Computed values

AM05 predicts that triclinic K$_{2}$Au$_{2}$SnS$_{4}$ in No. 2 has an atomic volume of 28 Å³ per atom. In the lab, it shows a volume of 26.85 Å³/atom (diffraction).